Computed values

InSbNAs [P3m1] by r2SCAN meta-GGA -> formation energy per atom 0.30 eV atom⁻¹
Ge2Si3C3Sn2 [R3m] by rVV10 -> electronic density of states near the Fermi level (within about 0.2 eV) 0.167 states/eV per atom
CeO2 [P42/mnm] by PBE+D3(BJ) -> relative energy (fluorite-type polymorph taken as zero) 176.2 meV atom⁻¹
ZrTiInC [P-6m2] by PET-OMat-S (machine-learned potential) -> V/N 16.9 Å3/atom
VAg3 [Pm-3m], [111] axis strained uniaxially by +1% by DFT (PBEsol) -> magnetization M 0.88 Bohr magnetons per atom
TmSb [F-43m] by MACE-MPA-0 (machine-learned potential) -> V/N 40.5 Å3/atom; vs measured: TmSb (Fm-3m): volume 28.14 Å³/atom (diffraction)
GaP [R-3m], under biaxial strain of -1% in the (11-20) plane by r2SCAN meta-GGA -> static relative permittivity 12.0; vs measured: unstrained GaP (zincblende, F-43m): static permittivity 11 (300 K)
YNbO4 [P-4m2], external pressure of 10 GPa by SCAN -> calculated Eg^dir 2.447 eV; vs measured: YNbO4 (monoclinic fergusonite, C2/c) at ambient pressure: band gap 4.56 eV (powder, 300 K, diffuse reflectance)
LiBaBi [P-62m] by PBE+D3(BJ) -> softest optical mode frequency at q = 0 (negative if unstable) 46.99 1/cm
TaVSe5 [I4mm] by DFT (PBE) -> electronic density of states near the Fermi level (within about 0.2 eV) 0.571 states/eV per atom, DOS spin polarization near EF 34.78 %, maximum atom-resolved spin moment 0.808 μB
Li2Ca4ZnCd [R-3m] by DFT (PBEsol) -> lattice parameter along the a axis 5.331 Å, lattice constant c 26.15 Å, crystallographic density Dx 2.724 g/cm³, average nearest-neighbor distance 3.226 Å, minimum first-shell coordination distance d_min of Ca 3.196 Å, longest Ca bond length in the first coordination shell 3.768 Å
Mg3ZnO4 [R-3m], [0001] axis strained uniaxially by +0.5% by SevenNet-0 (machine-learned potential) -> V/N 9.8 Å3/atom
CsK3Cl4 [Pm-3m], +0.8% biaxial strain in the (001) plane by CHGNet 0.3.0 (machine-learned potential) (remark: without LO-TO splitting) -> highest optical phonon frequency at Γ 154 1/cm
Te2MoO9 [P-3m1], external pressure of 9 GPa by PET-OMAD-S (machine-learned potential) -> V/N 13.7 Å3/atom
argutite (GeO2) by DFT (PBEsol) -> V/N 9.5 Å3/atom; vs measured: volume 9.22 Å³/atom (diffraction)
Co4HfZrSi4 [P4/mmm], +2.4% uniaxial strain along [110] by r2SCAN meta-GGA -> V/N 13.3 Å3/atom